DFT results

## zinc-blende SiGe [F-43m]
GFN1-xTB (tight binding) results
modulus of rigidity (Hill average): 39.30 GPa
E_Hill: 100.6 GPa
total energy with respect to the P3m1 structure: -6.10 meV per atom
Poisson's ratio νH in the Hill approximation: 0.281
empirical Vickers hardness estimate: 5.934 GPa

## GeSSe [C2/m]
PET-MAD-S 1.6+D3(BJ) (machine-learned potential) results
modulus of rigidity (Hill average): 20.38 GPa
E_Hill: 52.48 GPa
Poisson's ratio νH in the Hill approximation: 0.287

## CeHf [R-3m]
PET-OMat-S (machine-learned potential) results
modulus of rigidity (Hill average): 19.91 GPa
E_Hill: 53.86 GPa
C11: 116.7 GPa
C12: 30.98 GPa
C13: 38.04 GPa
C33: 100.8 GPa

## cubic PbTiO3 [Pm-3m]
optB88-vdW results
modulus of rigidity (Hill average): 98.04 GPa
E_Hill: 249.8 GPa
C11: 309.0 GPa
C12: 121.4 GPa
C44: 101.0 GPa
experimental value: C11 = 234 GPa (cubic paraelectric, 783 K), C44 = 62 GPa (cubic paraelectric, 783 K); PbTiO3 (P4mm): Young's modulus = 81 GPa (298 K)

## HfTiAl3C4 [P-6m2]
PET-OMat-S (machine-learned potential) results
modulus of rigidity (Hill average): 140.3 GPa
E_Hill: 337.1 GPa
C11: 389.1 GPa
C12: 128.9 GPa
C13: 86.58 GPa
C33: 325.0 GPa

## Cs2K3CuO2Te [P-4m2]
MACE-MPA-0 (machine-learned potential) results
modulus of rigidity (Hill average): 8.67 GPa
E_Hill: 22.74 GPa
C11: 32.43 GPa
C12: 10.93 GPa
C13: 13.62 GPa
C33: 42.43 GPa

## Ba2LaCu2VO8 [P4/mmm]
MACE-MPA-0 (machine-learned potential) results
modulus of rigidity (Hill average): 55.27 GPa
E_Hill: 140.8 GPa
C11: 223.1 GPa
C12: 106.2 GPa
C13: 56.91 GPa
C33: 117.2 GPa

## AlN [P6_3/mmc]
PET-MAD-S 1.6 (machine-learned potential) results
modulus of rigidity (Hill average): 189.4 GPa
E_Hill: 452.9 GPa
energy difference ΔE with respect to the zincblende phase: 296.1 meV per atom
Poisson's ratio νH in the Hill approximation: 0.196
vL (polycrystal): 11.10 km/s
shear sound speed (polycrystalline): 6.828 km/s
experimental value: AlN (P63mc): shear modulus = 131 GPa (ceramic, average over several tests, plate impact tests), Young's modulus = 320 GPa (ceramic), Poisson's ratio = 0.25 (ceramic, hot-pressed), longitudinal speed of sound = 10.4 km/s; AlN (wurtzite, P63mc): transverse speed of sound = 6333 m/s, or 6.333 km/s

## Sc4GaN5 [R-3m]
MACE-MPA-0 (machine-learned potential) results
modulus of rigidity (Hill average): 132.5 GPa
E_Hill: 325.7 GPa
C11: 403.9 GPa
C12: 113.5 GPa
C13: 86.57 GPa
C33: 421.7 GPa

## HfTiFe2H2 [Amm2]
MACE-MPA-0 (machine-learned potential) results
modulus of rigidity (Hill average): 58.04 GPa
E_Hill: 154.9 GPa

## rosiaite-type NiSb2O6 [P-31m]
r2SCAN+rVV10 results
modulus of rigidity (Hill average): 76.47 GPa
E_Hill: 197.6 GPa
C11: 335.7 GPa
C12: 159.9 GPa
C13: 86.36 GPa
C33: 185.2 GPa

## zinc-blende GaAs
MACE-MPA-0+D3(BJ) (machine-learned potential) results
modulus of rigidity (Hill average): 36.71 GPa
E_Hill: 94.49 GPa
C11: 105.8 GPa
C12: 57.88 GPa
C44: 48.88 GPa
Poisson's ratio νH in the Hill approximation: 0.287
experimental value: shear modulus = 48.7 GPa, Young's modulus = 117 GPa, C11 = 122.1 GPa (zincblende), C12 = 53.8 GPa (cubic, single crystal), C44 = 59.4 GPa (zinc blende), Poisson's ratio = 0.24

## ZrN [Fm-3m], lattice parameters set to InN values
PET-MAD-S 1.6 (machine-learned potential) results
modulus of rigidity (Hill average): 124.2 GPa
E_Hill: 307.8 GPa
C11: 425.9 GPa
C12: 82.15 GPa
C44: 99.70 GPa
Poisson's ratio νH in the Hill approximation: 0.239
experimental value: unstrained ZrN (Fm-3m): C11 = 471 GPa (295 K, neutron scattering), Poisson's ratio = 0.25; unstrained ZrN (fcc, Fm-3m): Young's modulus = 510 GPa; unstrained ZrN (rock salt, Fm-3m): shear modulus = 153 GPa (average shear modulus), C12 = 88 GPa, C44 = 138 GPa

## rock-salt KCl [Fm-3m]
PBE+D3 results
modulus of rigidity (Hill average): 9.13 GPa
E_Hill: 22.88 GPa
C11: 35.22 GPa
C12: 5.57 GPa
C44: 6.53 GPa
experimental value: shear modulus = 9.47 GPa (rock salt, single crystal, 297 K, Hill average of single-crystal elastic constants, resonance), Young's modulus = 24 GPa (single crystal, 298 K, forged), C11 = 39.8 GPa (rock-salt, single crystal, 293 K), C12 = 6.6 GPa (300 K), C44 = 6.34 GPa (single crystal, 298 K)

## TiSnS3Se [P3m1]
PET-OMat-S+D3(BJ) (machine-learned potential) results
modulus of rigidity (Hill average): 19.97 GPa
E_Hill: 51.15 GPa
C11: 122.4 GPa
C12: 38.31 GPa
C13: 13.87 GPa
C33: 38.03 GPa

## Sc2GaAl2N5 [C2/m]
PET-MAD-S 1.6+D3(BJ) (machine-learned potential) results
modulus of rigidity (Hill average): 171.7 GPa
E_Hill: 412.2 GPa